Simulation summary

Q: What does GW (G₀W₀@PBE) give for a sheet of Pb2CdO2Cl2 (C2/m) (1 layer)?
A: The theoretical direct gap Eg,dir is 5.053 eV.

Q: What does HSE06 hybrid DFT give for Sr2P2O7 (distrontium diphosphate) (C2/m)?
A: The theoretical direct gap Eg,dir is 6.992 eV.

Task: estimate the HSE06 hybrid DFT result for the (010) surface of Li2PbGeS3Se (Cm) (13.8 Å film).
Answer: theoretical direct gap Eg,dir 2.959 eV

Task: estimate the HSE06 hybrid DFT result for the (100) surface plane of ZnHg2STe2 (I-4m2) (4.3 Å thick film).
Answer: theoretical direct gap Eg,dir 1.738 eV

Q: What does HSEsol give for the (010) surface plane of potassium lithium indium arsenide (K2LiInAs2) (Cmce) (7.8 Å thick film)?
A: The theoretical direct gap Eg,dir is 1.011 eV.

Q: What does WC give for the (11-20) surface of Ba2AuP (R-3m) (9.3 Å film)?
A: The theoretical direct gap Eg,dir is 0.662 eV.

Q: What does DFT (PBEsol) give for the (010) surface plane of LiC2HO2 (P-1) (14.1 Å thick film)?
A: The theoretical direct gap Eg,dir is 3.010 eV.

Task: estimate the HSE12s result for cesium copper arsenide (Cs5CuAs2) (R-3m).
Answer: theoretical direct gap Eg,dir 1.837 eV and hole conductivity effective mass (directional harmonic mean) 0.874 mₑ

Q: What does N12 give for the (11-20) surface plane of ZnSrOTe (P63mc) (8.3 Å thick film)?
A: The theoretical direct gap Eg,dir is 2.466 eV.

Q: What does TPSS give for the (11-20) surface of Sc2CSe (R3m) (5.6 Å film)?
A: The theoretical direct gap Eg,dir is 0.980 eV.

Task: estimate the r2SCAN+D4 result for the (001) surface plane of Rb2SbF5 (rubidium pentafluoroantimonate(III)) (Cmcm) (6.8 Å thick film).
Answer: theoretical direct gap Eg,dir 4.887 eV

Task: estimate the HISS+SOC result for rock-salt strontium polonide.
Answer: theoretical direct gap Eg,dir 1.851 eV

Task: estimate the r2SCAN meta-GGA result for the (11-20) surface of InSbO3 (R3m) (11.9 Å film) (remark: doubtful: the cells may differ in a second way, such as a distortion that only some of them made, so their differences needn't come from the stated change).
Answer: theoretical direct gap Eg,dir 3.366 eV

Task: estimate the HSE12 result for the (11-20) surface plane of zinc hafnium nitride (ZnHfN2) (P3m1) (8.1 Å thick film).
Answer: theoretical direct gap Eg,dir 3.365 eV

Task: estimate the HSE06 hybrid DFT result for ordered PbSe0.75Te0.25 (P21/m).
Answer: theoretical direct gap Eg,dir 0.885 eV

Task: estimate the HISS+SOC result for the (001) surface plane of strontium silver tantalum sulfide (SrAgTaS4) (P21/m) (7.7 Å thick film).
Answer: theoretical direct gap Eg,dir 3.475 eV

Q: What does HISS give for strontium magnesium selenide (SrMgSe2) (R-3m)?
A: The theoretical direct gap Eg,dir is 3.744 eV and the hole conductivity effective mass (directional harmonic mean) is 0.402 mₑ.

Task: estimate the HSE06 hybrid DFT result for K2CsAt3 (P-3m1).
Answer: theoretical direct gap Eg,dir 3.865 eV

Q: What does HSE06 hybrid DFT give for the (010) surface plane of ordered Ge0.75Si0.25 (Pmc21) (20.6 Å layer with hydrogen surface passivation)?
A: The theoretical direct gap Eg,dir is 1.189 eV.

Task: estimate the HSE06 hybrid DFT result for the (110) surface plane of potassium tantalum nitride (KTaN2) (I-42d) (8.2 Å thick film).
Answer: theoretical direct gap Eg,dir 1.823 eV
Measurements on bulk KTaN2 (Pbca) find a band gap of 2.5 eV (powder, diffuse reflectance).

Task: estimate the HISS+SOC result for KBrF6 (potassium hexafluorobromate(V)) (R-3m).
Answer: theoretical direct gap Eg,dir 5.537 eV

Task: estimate the HISS result for the (10-10) surface plane of CsCaI3 (caesium calcium iodide) (R-3c) (10.0 Å thick film).
Answer: theoretical direct gap Eg,dir 5.167 eV

Task: estimate the DFT (PBEsol) result for the (110) surface plane of Ag2GeTe3 (Cmc21) (13.2 Å thick film).
Answer: theoretical direct gap Eg,dir 0.467 eV

Task: estimate the HSE06 hybrid DFT result for the (001) surface plane of potassium magnesium hydride (K2MgH4) (I4/mmm) (13.4 Å thick film).
Answer: theoretical direct gap Eg,dir 3.517 eV